Calculated properties

compound; space group; case; measured; theory; average volume per atom [Å^3/atom]
Cu3P; P-3m1; -; volume = 13.03 Å³/atom (diffraction); r2SCAN; 12
WIr; P4/mmm; -; WIr (Pmma): volume = 14.78 Å³/atom (diffraction); PBE; 15
L12 VPd3; -; -; VPd3 (I4/mmm): volume = 14.34 Å³/atom (diffraction); PBE; 15
(SF3)(BF4) (trifluorosulfonium tetrafluoroborate); R3m; -; (SF3)(BF4) (Pnma): volume = 13.77 Å³/atom (diffraction); r²SCAN+D4; 14
SrCoCl4; I41/a; -; -; r²SCAN+U; 26
double perovskite Sr2CoOsO6; I4/m; -; -; r2SCAN; 12
Ag2PdCl5; P-1; -; -; r2SCAN; 24
ScSi (scandium monosilicide); Pm-3m; -; -; r2SCAN; 18
Ca2YCuS4; Amm2; -; -; r2SCAN; 21
TlIO3 (thallium(I) iodate); R3m; -; -; HSE06; 19
CdI2-type cobalt dioxide; -; ISPIN = 1; CoO2 (Cm): volume = 10.12 Å³/atom (diffraction); r2SCAN; 9
U4Pt2C3; P4/mmm; -; -; PBE; 17
AlReO4; C2/m; -; -; r2SCAN; 10
Hf2PtAl3; P6_3/mmc; -; -; r2SCAN; 17
Na5LiAs; P4/nmm; -; -; PBE; 31
Na2Au; P6_3/mcm; ISPIN = 1; Na2Au (I4/mcm): volume = 25.31 Å³/atom (diffraction); r2SCAN; 21
Lu4O5I2; P-4m2; -; -; r2SCAN; 19
ZnBe2N2; Cm; -; -; r²SCANh; 8
NbOI2 (niobium oxide diiodide); C2; -; -; rev-vdW-DF2; 27
Ca3Co4Ga4; I-43m; -; -; r2SCAN; 18
Li2MgSi; P6_3mc; -; -; r2SCAN; 17
RhO(OH) (rhodium oxyhydroxide); Pmn2_1; -; -; r²SCAN+rVV10; 8
Cs3NiO2(O2)2; P-1; -; -; r²SCAN+U; 24
Sr3Ca5Ni; P3m1; ISPIN = 1; -; r2SCAN; 43